When MgCd in Pmma is calculated with revTPSS, the cell volume per atom is 20.6 Å³ per atom. In experiments on it, the volume is 21.31 Å³/atom (diffraction).